How well do first-principles methods describe CeRhPb (P-62m)?

Lattice constant a
- experiment: 7.671 Å
- calculated, GGA-PBEsol: 7.539 Å

Lattice constant c
- experiment: 4.027 Å
- calculated, GGA-PBEsol: 4.011 Å